{"formula": "tetragonal BaTiO3", "sg": "P4mm", "xc": "r2SCAN", "strong-absorption onset (α = 10 μm⁻¹) [eV]": 3.179, "reflectivity R(λ = 589 nm) [%]": 18.98, "refractive index n (λ = 589 nm)": 2.544, "absorption index k at 589 nm": 0.000, "refractive index n (λ = 193 nm)": 1.893, "absorption index k at 193 nm": 0.749, "measured": "refractive index = 2.4 (average)"}
{"formula": "hexagonal niobium monosulfide (NbS)", "sg": "P-6m2", "case": "+0.75% strain applied along the [1-100] axis", "xc": "r2SCAN", "atomic volume [A^3/atom]": 16, "measured": "unstrained NbS (P-6m2): volume = 15.55 Å³/atom (diffraction)"}